First-principles data

Within PBEsol, the (130) surface of HfPtZn [Cmcm] is found to have a surface formation energy of 1.76 J/m^2.

LiC6O5N2H5 [P2_1/m] was studied in r2SCAN+D4, where its V/N equals 9.1 A^3/atom. In experiments on LiC6O5N2H5 (P21/m), the volume is 9.64 Å³/atom (293 K, diffraction).